First-principles data

spinel MgGa$_2$O$_4$ | DFT-PBEsol | a 8.365 Å | ρ$_{calc}$ 5.169 g/cm3 | average nearest-neighbor distance ⟨d$_{NN}$⟩ 1.981 Å | mean separation ⟨d⟩ between magnesium and its 4 closest neighbors 1.972 Å; vs measured: a = 8.28 Å (partly inverse spinel, inversion parameter 0.33), density 5.298 g/cm³ (spinel, X-ray density)
A15 Nb3Pt (Pm-3n) | DFT-PBEsol | a 5.127 Å; vs measured: a = 5.153 Å
FePd (R-3m) | DFT-PBEsol | a 2.676 Å | lattice constant c 12.87 Å | ρ$_{calc}$ 10.12 g/cm3 | average nearest-neighbor distance ⟨d$_{NN}$⟩ 2.644 Å | minimum distance between any two atoms 2.644 Å
ordered W$_{0.5}$Mo$_{0.5}$O$_3$ (Cmm2) | DFT-PBEsol | a 10.72 Å | b 10.74 Å | lattice constant c 3.881 Å
LaPd$_2$Zn (P6$_3$/mmc) | DFT-PBEsol | a 4.402 Å | lattice constant c 9.393 Å
half-Heusler MnAuSb, $\mathrm{Co_{Mn}}$, 25% Co | DFT-PBEsol (remark: not the ground state) | a 6.297 Å | average distance from the impurity site to the 4 nearest atoms 2.720 Å | volume change per atom -1.989 %
In$_3$Ga$_4$P$_2$As$_5$ (R3m), $\mathrm{Te_{As}}$ (site 3 of 5), 6.67% Te | DFT-r2SCAN | a 4.129 Å | lattice constant c 70.78 Å | average distance from the impurity site to the 4 nearest atoms 2.773 Å | volume change per atom 2.056 %
rhombohedral Al$_4$C$_3$, $\mathrm{N_{C}}$ (5-fold site), under +1.5% of biaxial strain in the (0001) plane, 1 in 12 | DFT-PBEsol | a 3.389 Å | lattice constant c 24.68 Å | average distance from the impurity site to the 5 nearest atoms 2.054 Å | volume change per atom -0.995 %
HfTiO4 (P21/m) | DFT-PBEsol | a 6.176 Å | b 3.849 Å | lattice constant c 9.273 Å | ρ$_{calc}$ 4.375 g/cm3 | average nearest-neighbor distance ⟨d$_{NN}$⟩ 1.881 Å | angle between the a and c axes of the conventional cell 91.35 degrees; vs measured: HfTiO4 (Pbcn): density 7.21 g/cm³
ScInAlN$_3$ (P-3m1), $\mathrm{O_{N}}$ (next to 6 In), 1 in 24 | DFT-r2SCAN | a 3.116 Å | lattice constant c 15.39 Å | average distance from the impurity site to the 6 nearest atoms 2.322 Å | volume change per atom 0.021 %
ordered Ga$_{0.5}$Al$_{0.5}$ (R-3m), $\mathrm{Si_{Al}}$, 1 in 16 | DFT-PBE | a 2.910 Å | lattice constant c 14.29 Å | average distance from the impurity site to the 12 nearest atoms 2.904 Å | volume change per atom -0.087 %
ordered PtS$_{0.5}$Se$_{1.5}$ (P3m1), $\mathrm{Sb_{Se}}$ (site 3 of 3), 3.7% Sb | PBE+D3(BJ) | a 3.733 Å | lattice constant c 9.553 Å | average distance from the impurity site to the 3 nearest atoms 2.630 Å | volume change per atom 0.541 %
Ba$_2$SrTi$_3$O$_9$ (P4mm) | DFT-PBE | a 3.966 Å | lattice constant c 12.39 Å
SnS$_2$ (I-42d) | DFT-r2SCAN | a 5.901 Å | lattice constant c 9.932 Å | ρ$_{calc}$ 3.512 g/cm3 | average nearest-neighbor distance ⟨d$_{NN}$⟩ 2.410 Å | minimum distance between any two atoms 2.410 Å; vs measured: SnS2 (P-3m1): density 4.5 g/cm³ (288 to 298 K)
RbMnSb (P4/nmm), under -1.5% of biaxial strain in the (001) plane (on the ordered crystal's own axes) | DFT-PBEsol | a 4.497 Å | lattice constant c 8.712 Å; vs measured: unstrained RbMnSb (P4/nmm): a = 4.733, c = 8.464 Å (diffraction)
HfZrO4 (P-421m) | DFT-PBEsol | a 4.840 Å | lattice constant c 6.450 Å